DFT results

At the r2SCAN meta-GGA level, In3SbP2As2 in Amm2 shows a volumetric mass density of 4.948 g/cm³, a mean nearest-neighbor separation of 2.607 Å, an a of 4.433 Å, a b-axis length of 8.506 Å, a lattice constant c of 12.07 Å and an average Sb-site bond length (4 nearest neighbors) of 2.700 Å.

According to r2SCAN meta-GGA, La2AuCu in P4/mmm has a volumetric mass density of 8.743 g/cm³, a mean nearest-neighbor separation of 3.195 Å, an a of 3.716 Å, a lattice constant c of 7.406 Å and an average Au-site bond length (14 nearest neighbors) of 3.449 Å.

According to HSE06 hybrid DFT, K2CdSiSe4 in I-42m, #121 has a volumetric mass density of 3.978 g/cm³, a mean nearest-neighbor separation of 2.613 Å, an a of 8.104 Å, a lattice constant c of 6.796 Å and an average Se-site bond length (2 nearest neighbors) of 2.494 Å.

According to r2SCAN meta-GGA, L12 TiPd3 in Pm-3m, #221 (biaxial ε∥ = +2%, (001) plane) has a volumetric mass density of 10.16 g/cm³, a mean nearest-neighbor separation of 2.750 Å, a shortest bond length from Ti to its first coordination sphere of 2.750 Å, a longest Ti–X distance (X = first-shell neighbor) of 2.808 Å and an out-of-plane strain normal to (001) of -2.205 %.

At the r2SCAN meta-GGA level, Sr2PbO4 in P21/m, #11 shows a volumetric mass density of 5.650 g/cm³, a mean nearest-neighbor separation of 2.170 Å, an a of 6.309 Å, a b-axis length of 6.313 Å, a lattice constant c of 6.937 Å and a lattice parameter β (conventional cell) of 108.2 °.

According to r2SCAN meta-GGA, Sc2AlN3 in P21/m, #11 has a volumetric mass density of 4.219 g/cm³, a mean nearest-neighbor separation of 2.143 Å, an a of 5.358 Å, a b-axis length of 3.087 Å, a lattice constant c of 7.563 Å and a lattice parameter β (conventional cell) of 90.48 °.

At the r2SCAN meta-GGA level, Zn2HgSTe2 in Imm2, #44 shows a volumetric mass density of 6.223 g/cm³, a mean nearest-neighbor separation of 2.554 Å, an a of 4.242 Å, a b-axis length of 4.301 Å, a lattice constant c of 18.10 Å and an average Zn-site bond length (4 nearest neighbors) of 2.578 Å.

At the r2SCAN meta-GGA level, TlScS2 in P63/mmc, #194 shows a volumetric mass density of 5.596 g/cm³, a mean nearest-neighbor separation of 2.753 Å, an a of 3.789 Å, a lattice constant c of 14.96 Å and an average Tl-site bond length (6 nearest neighbors) of 3.192 Å. When TlScS2 (P63/mmc) is measured, a = 3.761, c = 14.942 Å (powder).

According to r2SCAN meta-GGA, NiRh4Al5 in P4/m, #83 has a volumetric mass density of 7.759 g/cm³, a mean nearest-neighbor separation of 2.541 Å, an a of 6.613 Å, a lattice constant c of 2.962 Å and an average Ni-site bond length (8 nearest neighbors) of 2.518 Å.

According to r2SCAN meta-GGA, L11 PtAg in R-3m has a volumetric mass density of 15.70 g/cm³, a mean nearest-neighbor separation of 2.794 Å, an a of 2.794 Å, a lattice constant c of 14.22 Å and an average Ag-site bond length (12 nearest neighbors) of 2.830 Å.

According to r2SCAN+rVV10, W2SnSe5Te in Cm, #8 has a volumetric mass density of 7.830 g/cm³, a mean nearest-neighbor separation of 2.582 Å, an a of 17.33 Å, a b-axis length of 3.468 Å, a lattice constant c of 7.519 Å and a lattice parameter β (conventional cell) of 108.8 °.

According to DFT (PBEsol), ErScO2 in R-3m, #166 has a volumetric mass density of 6.252 g/cm³, a mean nearest-neighbor separation of 2.054 Å, an a of 3.504 Å, a lattice constant c of 18.30 Å and an average Er-site bond length (6 nearest neighbors) of 2.291 Å.

At the r2SCAN meta-GGA level, Hg4SSe2Te in I-42m, #121 shows a volumetric mass density of 7.750 g/cm³, a mean nearest-neighbor separation of 2.636 Å, an a of 6.221 Å, a lattice constant c of 12.40 Å and a mean Hg–neighbor distance (4 nearest neighbors) of 2.693 Å.

According to r2SCAN meta-GGA, BeCd2ZnTe4 in R3m, #160 has a volumetric mass density of 5.541 g/cm³, a mean nearest-neighbor separation of 2.645 Å, an a of 4.387 Å, a lattice constant c of 43.68 Å and a first-shell ⟨d⟩ at the Te site of 2.689 Å.

At the r2SCAN meta-GGA level, CdZn7Te8 in P3m1 shows a volumetric mass density of 5.620 g/cm³, a mean nearest-neighbor separation of 2.660 Å, an a of 4.346 Å, a lattice constant c of 28.73 Å and an average Te-site bond length (4 nearest neighbors) of 2.674 Å.

According to r2SCAN meta-GGA, chalcopyrite MgSnAs2 in I-42d has a volumetric mass density of 4.396 g/cm³, a mean nearest-neighbor separation of 2.619 Å, an a of 6.092 Å, a lattice constant c of 11.92 Å and a mean Mg–neighbor distance (4 nearest neighbors) of 2.620 Å.

At the r2SCAN meta-GGA level, Ti2MoAl in Ama2, #40 shows a volumetric mass density of 5.678 g/cm³, a mean nearest-neighbor separation of 2.539 Å, an a of 5.119 Å, a b-axis length of 7.117 Å, a lattice constant c of 7.021 Å and an average Ti-site bond length (14 nearest neighbors) of 2.932 Å.

At the r2SCAN meta-GGA level, Ba3Tl2O5Se in P4/mmm shows a volumetric mass density of 7.323 g/cm³, a mean nearest-neighbor separation of 2.489 Å, an a of 4.361 Å, a lattice constant c of 11.68 Å and an average Tl-site bond length (5 nearest neighbors) of 2.188 Å.

At the r2SCAN meta-GGA level, PdB2O4 in C2/c, #15 shows a volumetric mass density of 5.186 g/cm³, a mean nearest-neighbor separation of 1.531 Å, an a of 9.455 Å, a b-axis length of 6.080 Å, a lattice constant c of 4.389 Å and a lattice parameter β (conventional cell) of 102.9 °. Experimentally, PdB2O4 (CuB2O4 type, I-42d) has a density of 4.92 g/cm³ (single crystal, calculated from lattice parameters, X-ray).

At the DFT (PBEsol) level, scheelite-type ScVO4 in I41/a, #88 shows a volumetric mass density of 4.303 g/cm³, a mean nearest-neighbor separation of 1.803 Å, an a of 4.836 Å, a lattice constant c of 10.55 Å and an average Sc-site bond length (8 nearest neighbors) of 2.214 Å. Experimentally, ScVO4 (I41/amd) has a density of 3600 kg/m³.

According to r2SCAN meta-GGA, TiIrRuAl6 in P4mm has a volumetric mass density of 5.234 g/cm³, a mean nearest-neighbor separation of 2.550 Å, an a of 4.385 Å, a lattice constant c of 8.301 Å and an average Ru-site bond length (10 nearest neighbors) of 2.617 Å.

At the DFT (PBEsol) level, Ta3NbCN3 in Pm, #6 shows a volumetric mass density of 13.29 g/cm³, a mean nearest-neighbor separation of 2.210 Å, an a of 5.110 Å, a b-axis length of 2.951 Å, a lattice constant c of 5.714 Å and a lattice parameter β (conventional cell) of 90.03 °.

According to r2SCAN meta-GGA, Cu2CaSnSe3S in Cm, #8 has a volumetric mass density of 4.645 g/cm³, a mean nearest-neighbor separation of 2.431 Å, an a of 8.700 Å, a b-axis length of 8.484 Å, a lattice constant c of 6.869 Å and a lattice parameter β (conventional cell) of 128.5 °.

At the r2SCAN meta-GGA level, V3B4 in Immm, #71 shows a volumetric mass density of 5.513 g/cm³, a mean nearest-neighbor separation of 1.951 Å, an a of 2.968 Å, a b-axis length of 3.025 Å, a lattice constant c of 13.15 Å and a first-shell ⟨d⟩ at the V site of 2.266 Å. Experiment gives it a density of 5.5 g/cm³ (specific gravity) and a = 2.982, b = 3.06, c = 13.225 Å (295 K, diffraction, on the paper's own axes).